Computed values

| Formula | Symmetry | Method | Band gap calculated with HISS [eV] | Computed HISS minimum direct gap minus fundamental gap [eV] | experiment |
|---|---|---|---|---|---|
| CdP2 | Pna21 | HISS | 2.38 | 0.37 | CdP2 (P43212): band gap 2.02 eV (single crystal, 293 K) |